| compound | space group | case | measured | method | result |
|---|---|---|---|---|---|
| tetragonal RbAgTe | P4/nmm, tetragonal | - | - | HSE06+D3 | formation enthalpy -0.73 eV atom⁻¹ |
| rhombohedral KLi5Sb2 | R-3m, rhombohedral | - | - | DFT (r2SCAN) | theoretical bandgap energy 1.43 eV |
| Ta3Ga2 | P4/mbm | - | - | r2SCAN+rVV10, for the best-conducting or the mean polarisation | lowest plasmon energy ħω_p (highest-conductivity or averaged polarization) 20.06 eV |
| CsRbAu | Pnma | - | - | DFT (r2SCAN) | minimum plasma energy over polarizations 1.64 eV; integrated solar absorptance A_sol of an optically flat surface 61 %; LSPR quality factor −ε′/ε″ (λ = 633 nm) 1.65; power reflection coefficient at 633 nm 60 %; luminous transmittance in daylight (10 nm film) 85 % |
| TbPdIn | P-62m | - | - | DFT (r2SCAN) | formation enthalpy -0.92 eV atom⁻¹ |
| monoclinic Cs9Mo6Re5O40 | P2, monoclinic | nonmagnetic calculation | - | DFT (r2SCAN) | mean atomic volume 22.8 Å3/atom |
| rhombohedral ZnIn2S4 | - | - | - | r2SCAN+rVV10 | average electron effective mass 0.19 m0 |
| orthorhombic CsLiTlVO4 | Cmc2_1, orthorhombic | - | - | r2SCAN+rVV10 | mean atomic volume 17.6 Å3/atom |
| tetragonal Th2PaPt4 | I-42d, tetragonal | - | - | DFT (r2SCAN) | electron velocity at the Fermi level 1.91 10⁵ m/s |
| orthorhombic Cu7Al2Sn | Amm2, orthorhombic | compare: mixture | - | BEEF-vdW against the same mixture | BEEF-vdW energy relative to the mixture of competing phases 36 meV atom⁻¹ |
| trigonal In3SbTe2 | P-3m1, trigonal | - | - | r2SCAN+rVV10 | mean atomic volume 28.9 Å3/atom |
| tetragonal ReAlSi | P4/nmm, tetragonal | - | - | r2SCAN+rVV10 | VB1–VB2 splitting at the VBM 0.13 eV; minimum CB to CB+1 separation ΔE_min around the CBM 1.45 eV; smallest energy separation to the next band among states near the valence band maximum 0.09 eV; larger of the average electron and hole effective masses 0.52 m0; electron–hole directional contrast 23.6 |
| KNaSe3 | Cmc21 | - | - | DFT (PBE) | mean atomic volume 28.7 Å3/atom |
| sulvanite Cu3NbSe4 | - | - | - | AMSET (r2SCAN's bands fitted to HSE06's, with spin-orbit coupling) | AMSET thermopower at n = 10¹⁹ cm⁻³ and T = 300 K -442 μV K⁻¹; n-type electrical conductivity from AMSET at a carrier density of 10¹⁹ cm⁻³ and T = 300 K 69 S/cm; 1/τ_POP (electrons, pure crystal, 300 K) 8.1 per ps; polar optical phonon (POP) fraction of intrinsic electron scattering at 300 K 65 % |
| monoclinic LiLaSn2 | P2_1/m, monoclinic | - | - | DFT (r2SCAN) | formation enthalpy -0.72 eV atom⁻¹ |
| monoclinic Mg3Al2O6 | C2/m, monoclinic | - | - | hybrid DFT (HSE06) | theoretical bandgap energy 6.96 eV |
| hexagonal K3TaF8 | P6_3mc, hexagonal | - | volume 15.53 Å³/atom (298 K, diffraction) | hybrid DFT (HSE06) | mean atomic volume 16.0 Å3/atom |
| trigonal Sc2TeO6 | P312, trigonal | - | - | hybrid DFT (HSE06) | theoretical bandgap energy 4.80 eV |
| tetragonal HgNbO3 | I4_1/amd, tetragonal | - | - | r2SCAN+rVV10 | mean atomic volume 15.0 Å3/atom |
| o-MAX ScMo2AlC2 | - | - | - | PBEsol with the coupling to phonons | Sommerfeld coefficient 8.56 mJ/(mol K²) |
| trigonal CsCu3S2 | P-3m1, trigonal | - | - | r2SCAN+rVV10 | formation enthalpy -0.59 eV atom⁻¹ |
| cubic BaCd4As12 | Im-3, cubic | - | - | a learned potential, quasi-harmonic to first order, on a structure that the potential relaxed and DFT didn't | MLIP-predicted CLTE at T = 300 K, averaged over the three axes 12.6 ×10⁻⁶ K⁻¹; MLIP-predicted mean CLTE, 300 K to 1000 K 12.9 ×10⁻⁶ K⁻¹; average Grüneisen parameter at 300 K from a machine-learning potential 1.36; α_V K_T (300 K, ML potential) 2.31 MPa/K; MLIP-predicted coefficient of thermal expansion α_a at 300 K 12.6 ×10⁻⁶ K⁻¹; α_b (300 K, MLIP) 12.6 ×10⁻⁶ K⁻¹ |
| orthorhombic K2SiH2F4 | Imm2, orthorhombic | - | - | a fit to the RPA's screening (on r2SCAN's bands) | screening parameter μ 1.43 Å⁻¹ |
| Tl2NiMnO6 | P21/c | - | - | r2SCAN+U | volumetric mass density 9.34 g cm⁻³; formation energy with respect to competing phases 25 meV atom⁻¹ |
| orthorhombic KP2N3F2 | Pnc2, orthorhombic | - | - | an optimally tuned hybrid (PBE-based) | theoretical band gap indirectness (E_dir − E_g) from the optimally tuned hybrid 0.00 eV; tuned percentage of short-range HF exchange 32.7 %; second central moment of the Wannier function used in the tuning procedure 2.03 Å² |
| B27-TiB | - | - | - | time-dependent r2SCAN | energy loss at the strongest EEL peak by time-dependent density functional theory 21.5 eV |
| Na2Li2Cu4S5 | R-3m | - | - | DFT (r2SCAN) | minimum plasma energy over polarizations 0.39 eV; integrated solar absorptance A_sol of an optically flat surface 59 %; intermediate-to-maximum principal plasma frequency ratio 1 |
| SrAcPt2Sb2 | P-3m1 | - | - | phonons alone in PBEsol, at 300 K, with spin-orbit coupling | phonon-limited electrical resistivity at 300 K including spin-orbit coupling 36.20 micro-ohm cm; electron mean free path λ at 300 K (with SOC) 8.1 nm |
| orthorhombic Hg2AlPSe2 | Imm2, orthorhombic | - | - | r2SCAN with spin-orbit coupling | α_R (CBM, r2SCAN) 0.46 eV Å; fraction of the CBM spin texture along a single axis (r2SCAN) 94 %; r2SCAN overall share of conduction-band-edge spins along a single axis 94 %; ΔE_valley (VBM, r2SCAN) 0.000 meV |
| rhombohedral PdAuAl4 | R-3m, rhombohedral | - | - | DFT (r2SCAN) | mean atomic volume 17.6 Å3/atom |
| cubic Pd2CuZn | Fm-3m, cubic | - | - | DFT (PBEsol) | volumetric mass density 10.68 g cm⁻³; total density of states (TDOS) at E_F 0.17 per eV per atom |
| triclinic LiAsP2O7 | P1, triclinic | nonmagnetic calculation | - | DFT (r2SCAN) | mean atomic volume 11.9 Å3/atom |